Formula  Space group  System  Functional  Remark  Result  experiment
TaVNi6  Cmmm  +1% uniaxial strain along [100]  LDA  -  DOS within ~0.2 eV of E$_F$ 0.561 states/eV per atom  -
H  I4/mmm, tetragonal  P = 2 GPa  HISS  -  theoretical min. direct gap 11.33 eV  H2 (solid, P63/mmc) at ambient pressure: band gap = 15.0 eV (solid molecular hydrogen)
monoclinic H$_2$CdO$_2$  -  (001) in-plane biaxial strain of +2%  GW (G₀W₀@PBEsol)  -  theoretical VBM–CBM gap 3.34 eV  H2CdO2 (P-3m1): band gap = 4.45 eV (nanostructure, 40 nm, optical absorption)
cesium gallium scandium oxide Cs$_2$GaScO$_4$  P2/m, monoclinic  -  HSE06  -  electron band mass 0.43 m₀  -
monoclinic BeMg3SeTeS2  Cm, monoclinic  +1.6% strain along the [010] axis, no transverse cell relaxation  HSE06+BSE  -  real part of the complex refractive index at 589 nm with excitonic effects 2.507  -
Pb$_4$Br$_4$I$_3$Cl  Cm, monoclinic  -  rVV10  -  enthalpy of formation -1.11 eV/atom  -
TiTaNiAu  P4mm  -  LDA  -  DOS within ~0.2 eV of E$_F$ 0.505 states/eV per atom; ⟨v$_F$⟩ 4.404 10⁵ m/s  -
In$_2$BP$_3$  I$\bar{4}$m2, tetragonal  -  PET-OMAD-S (machine-learned potential)  -  enthalpy of formation 0.04 eV/atom  -
zirconium lithium silicide ZrLiSi  P$\bar{6}$m2, hexagonal  -  HISS  -  bulk modulus B$_0$ 111 GPa  -
Al$_2$SiSe  I$\bar{4}$2d, tetragonal  -  PET-OMat-S (machine-learned potential)  -  single-crystal elastic constant C44 42.62 GPa; Hill-averaged Poisson ratio 0.250; polycrystalline longitudinal sound velocity 6.122 km/s; aggregate shear-wave velocity V$_S$ 3.536 km/s; Debye temperature (elastic) 405.5 K  -
strontium tin oxide Sr$_2$Sn$_3$O$_8$  C2/m, monoclinic  -  r2SCAN+D3(BJ)-ATM  -  electron band mass 0.36 m₀  -
SrHfP$_2$O$_8$  C2/m, monoclinic  -  HISS  -  theoretical min. direct gap 7.574 eV  -
Al$_2$B$_4$N$_3$P$_3$  C222, orthorhombic  -  TM  doubtful: it includes the strain energy of another functional's geometry  enthalpy of formation -0.38 eV/atom  -
TaNb intermetallic  Fd$\bar{3}$m, cubic  -  PBEsol  -  frequency of the lowest Γ-point optical mode (negative values denote imaginary frequencies) 145.6 1/cm; total EPC strength λ 1.078; electron mean free path λ (300 K) 3.130 nm  TaNb (alloy, Im-3m): electron–phonon coupling constant = 0.78 (by McMillan's formula, from measured Tc and Debye temperature)
Pd$_7$Co intermetallic  Fm$\bar{3}$m, cubic  -  MACE-MPA-0 (machine-learned potential)  -  bulk modulus B$_0$ 152 GPa  -
magnesium hafnium fluoride MgHfF$_6$  R$\bar{3}$, rhombohedral  -  HSE06  -  single-crystal elastic constant C33 104.3 GPa; single-crystal elastic constant C44 62.12 GPa; Hill-averaged Poisson ratio 0.273; polycrystalline longitudinal sound velocity 5.464 km/s; aggregate shear-wave velocity V$_S$ 3.052 km/s; Debye temperature (elastic) 402.7 K  -